First-principles data

Calculations on In2GaN2As in Imm2 with DFT-PBE yield a ΘD (elastic) of 343.2 K. With GW (G₀W₀@PBE), we obtain for InOBr (indium oxybromide) in Pmmn, No. 59 (uniaxial ε_[010] = +4.5%, ε⊥ = 0) a calculated minimum direct energy gap of 3.529 eV. With DFT-PBEsol, we obtain for an atomically thin sheet of Ni₂PClBr₂ (uniaxial ΔL/L0 = -1.5% along the in-plane direction orthogonal to a shortest lattice vector) a DOS within ~0.2 eV of EF of 0.424 states/eV per atom, a DOS spin polarization near EF of -12.55 %, a largest atomic spin magnetic moment of 0.740 μ_B and a uniaxial stress as force per unit width (positive for tension) of -1.027 N/m. Calculations on NaZnCO3F in P-6m2 (at 6 GPa) with DFT (LDA) yield a CBM effective mass of 0.44 m_e. With HSE06@PBE, we obtain for InNbO₂S₂ in P2₁, No. 4 a calculated band gap Eg of 2.79 eV. Calculations on La₂Co₃Si₂ in P2₁/c, No. 14 with DFT-PBE yield a largest atomic spin magnetic moment of 0.280 μ_B. Calculations on Ge₅Sn₃ in P3m1, No. 156 (-1% (112̄0) biaxial strain) with GFN1-xTB (tight binding) yield a ΔE vs. the undeformed cell of 1.712 meV atom⁻¹ and a half-trace of the in-plane stress tensor (compression negative) of -0.982 GPa. With DFT-r2SCAN, we obtain for NaLuS₂ (sodium lutetium sulfide) in R3̄m, No. 166 ([11̄00]–[112̄0] shear strain: +3.6%) (remark: without LO-TO splitting) a highest-frequency Γ mode without LO–TO splitting of 291 1/cm. With MACE-MPA-0 (machine-learned potential), we obtain for Sr₂AlTaS₆ in C2/m, No. 12 a formation enthalpy of -1.36 eV/atom. With DFT-r2SCAN, we obtain for an atomically thin sheet of ZrS₂ (zirconium disulfide) (in the unit cell of ZrSe₂) an ionisation energy of 6.98 eV. Calculations on Mo₆IrPt in Pm3̄, No. 200 with TPSS (remark: doubtful: it includes the strain energy of another functional's geometry) yield a formation enthalpy of -0.07 eV/atom. With r2SCAN+SOC, we obtain for an atomically thin sheet of HfSe₂ (hafnium diselenide) (in-plane εxx = εyy = -1%) an ionisation energy of 6.59 eV. With PET-OMAD-S (machine-learned potential), we obtain for epsilon-Fe2N-type ditungsten carbide a V/N of 12.4 Å³ per atom. With DFT-PBE, we obtain for cubic perovskite rubidium germanium bromide a V/N of 34.5 Å³ per atom. Measurements on RbGeBr3 (Pna21) find a volume of 34.80 Å³/atom (diffraction). Calculations on LaCuSn in P6₃/mmc, No. 194 with PBE+D3(BJ) (remark: doubtful) yield a DOS within ~0.2 eV of EF of 0.269 states/eV per atom. With MACE-MPA-0 (machine-learned potential), we obtain for Ta3NbRu4 in I4/mmm a formation enthalpy of -0.30 eV/atom. Calculations on TiO₂ (titanium dioxide) in Fm3̄m, No. 225 (in the unit cell of HfO₂) with LDA (VWN) yield a calculated minimum direct energy gap of 1.495 eV. When unstrained TiO2 (anatase, I41/amd) is measured, the smallest direct gap is 3.98 eV (experiment quoted from earlier work). Calculations on TiS₂ (titanium disulfide) in P3̄m1, No. 164 (-1.5% (0001) biaxial strain) with PBE+D3(BJ) yield a V/N of 17.5 Å³ per atom. In the lab, unstrained TiS2 (P-3m1) shows a volume of 18.96 Å³/atom (diffraction). With DFT-r2SCAN, we obtain for GeTiO₂Te in I4mm, No. 107 (remark: doubtful: it includes the strain energy of another functional's geometry) a formation enthalpy of -1.60 eV/atom. Calculations on Nb₂Se₅ in C2/m, No. 12 with SevenNet-l3i5 (machine-learned potential) yield a formation enthalpy of -0.46 eV/atom. Calculations on Sc3Ga2AlN6 in Cm with SevenNet-l3i5+D3(BJ) (machine-learned potential) yield a bulk elastic modulus of 149 GPa. Calculations on SrLiMnAs₂ in I4̄m2, No. 119 with DFT-PBEsol yield a formation enthalpy of -0.68 eV/atom. Calculations on LaPt2Ge2 in I4/mmm (at 8 GPa) with DFT (LDA) yield a V/N of 17.8 Å³ per atom. Calculations on BaSrZr₂O₆ in Amm2, No. 38 (uniaxial strain ε = +1.5% along [010]) with PBE0@PBE yield a calculated band gap Eg of 5.79 eV.